First-principles data

We ran HSE06 hybrid DFT on Sc4PtNi2Al (space group R-3m) (-0.5% biaxial strain in the (0001) plane) and found that its mean atomic volume is 17.2 Å³/atom. We ran HSE06 hybrid DFT on Al₄P₃Bi (space group I-42m) and found that its E_f is -0.49 eV/atom. We ran r2SCAN meta-GGA on MgRuCuZn (space group Pmmm) ((001) in-plane biaxial strain of +1.2%) and found that its mean atomic volume is 13.9 Å³/atom. When SiGe (space group P-6m2) (+1.5% (10-10) biaxial strain, out-of-plane dimension fixed) is calculated with Tersoff (force field), the lowest optical-branch frequency at the BZ center (negative for an imaginary mode) is 84.67 cm^-1. We ran GGA-PBEsol on BaSrTi₂O₆ (space group P4mm) (+1.6% (001) biaxial strain, out-of-plane dimension fixed) and found that its nearest-neighbor distance averaged over all atoms is 2.097 Å, its shortest Ti–neighbor distance in the first coordination shell is 1.841 Å and its maximum distance from Ti to its first-shell neighbors is 2.153 Å. When GaSe₂ (space group P1) (uniaxial strain ∥ [100]: +1.6%) is calculated with GGA-PBEsol, the mh* (harmonic average over directions) is 1.831 m_e, the strain energy is 1.206 meV/atom and the uniaxial stress (tension positive) is 1.134 GPa. We ran r2SCAN meta-GGA on FeNbF₆ (space group Fm-3m) (at a pressure of 6 GPa) and found that its maximum site-projected spin moment is 3.679 μ_B. When C16H14IN3O2 (P1) is measured, the volume is 10.90 Å³/atom (293 K, diffraction). When C16H14IN3O2 (space group P1) is calculated with r2SCAN+D3(BJ), the mean atomic volume is 10.4 Å³/atom. We ran PET-OMat-S (machine-learned potential) on UFeAs2 (space group P4/nmm) (+1% uniaxial strain along [100]) and found that its strain energy is 0.764 meV/atom and its uniaxial stress (tension positive) is 1.408 GPa. When MgBeMn₂Te₄ (space group Cm) (uniaxial strain ∥ [010]: +4.5%) is calculated with HSE06 hybrid DFT, the calculated band-gap energy is 2.63 eV. We ran GGA-PBEsol on Pd₂AsTe₃ (space group P-3m1) and found that its bulk elastic modulus is 72 GPa. We ran EV93 on Fe₃B (space group Pnma) and found that its net magnetic moment μ is 1.51 μB per atom. We ran r2SCAN meta-GGA on CuGa4AlTe8 (space group P-42m) (-1.5% uniaxial strain along [001]) and found that its mean atomic volume is 30.3 Å³/atom. When Fe₅GaAl₂ (space group P4/mmm) is calculated with GGA-PBEsol, the mean atomic volume is 11.2 Å³/atom. We ran GGA-PBEsol on Hf₂ZrTiO₈ (space group P-42m) and found that its lowest optical-branch frequency at the BZ center (negative for an imaginary mode) is 102.1 cm^-1, its mean clamped-ion dielectric constant is 5.649, its mean long-wavelength refractive index is 2.377 and its Δn (ne − no) is 0.001. When Zn₂SnGeN₄ (space group Pmn2₁) ((010) in-plane biaxial strain of +2.25%) is calculated with HSE06 hybrid DFT, the calculated band-gap energy is 1.82 eV. We ran HSE06 hybrid DFT on IrCo₂NiAl₄ (space group R-3m) and found that its calculated band-gap energy is 0.00 eV. When LaNi₄Sb₂ (space group R-3m) is calculated with MS1, the DOS within ~0.2 eV of EF is 0.691 states/eV per atom. We ran HSE06 hybrid DFT on NaLiBeGeSe₄ (space group I-4) and found that its effective mass of electrons is 0.67 m_e. When Fe₃In (space group Pm-3n) is calculated with v2-sregTM, the DOS within ~0.2 eV of EF is 0.569 states/eV per atom, the degree of spin polarisation around EF is -26.54 % and the maximum site-projected spin moment is 2.573 μ_B. When MgZn₃Hg₂Te₆ (space group C2) is calculated with HSE06 hybrid DFT, the average nearest-neighbor distance at the 4-coordinate Zn site is 2.676 Å. When Tl₂WBr₆ (space group Fm-3m) is calculated with r2SCAN+SOC, the E_f is -0.79 eV/atom. When Rb3NiO2 (space group P42/mnm) (spins ferromagnetic) is calculated with HSE06 hybrid DFT, the net magnetic moment μ is 0.17 μB per atom. When H₃GaNF₃ (space group Aem2) (+2.25% (010) biaxial strain, out-of-plane dimension fixed) is calculated with GLLB-SC, the calculated band-gap energy is 8.89 eV.